Simulation summary

We ran HSE on LuTaS₄ (C2/c) and found that its V/N is 21.0 A^3/atom.
When CuSeO₃ (P-1) (under 8 GPa) is calculated with DFT-LDA (remark: not the ground state), the total magnetic moment per atom is 0.20 μB per atom. Experimentally, CuSeO3 (Pnma) at ambient pressure has a saturation moment per atom of 0.14 μB (powder, magnetometry).
We ran HSE on BaPdPO₆ (P312) and found that its E_f is -1.52 eV/atom.
We ran r²SCAN on ZrMoN (P4/nmm) (uniaxially strained by -1% along [110]) and found that its electronic DOS in a window of about ±0.2 eV centered on the Fermi energy is 0.398 states/eV per atom, its ħω_p (directional average) is 4.971 eV, its orientation-averaged ρλ product is 12.26 10⁻¹⁶ Ω m², its energy relative to the unstrained structure is 1.739 meV/atom and its longitudinal stress in uniaxial tension (+) or compression (−) is -4.252 GPa.
We ran SCAN+rVV10 on CsKTl₂Pb₂ (P4mm) and found that its V/N is 38.2 A^3/atom.
We ran r²SCAN on CaCd₄Se₄Te (Cm) and found that its average bond length from Ca to its 6 closest atoms is 2.983 angstrom and its average bond length from Cd to its 6 closest atoms is 2.902 angstrom.
We ran TPSSh on GaAl₅SbAs₅ (P3m1) (-3% equibiaxial strain in (0001)) and found that its computed band gap is 0.77 eV.
When Sr₂PtSe (P4/mmm) is calculated with GGA-PBEsol (remark: doubtful: two programs disagree under PBEsol), the average electron effective mass is 0.17 m_e.
When L12 TaRh₃ (Pm-3m) (uniaxially strained by +1.2% along [001]) is calculated with HSE, the computed band gap is 0.00 eV.
We ran r²SCAN on beta-HgS (F-43m) (+1% uniaxial strain along [001], other dimensions held) and found that its computed band gap is 0.00 eV. Experimentally, HgS (F-43m) has an optical gap of 0.54 eV (film, absorption edge from transmission and reflection).
We ran HSE on Ni₂Ge (P6₃/mmc) (+1% equibiaxial strain in (11-20)) and found that its computed band gap is 0.00 eV.
We ran r²SCAN on CsHS (I4mm) and found that its computed smallest direct gap is 3.352 eV.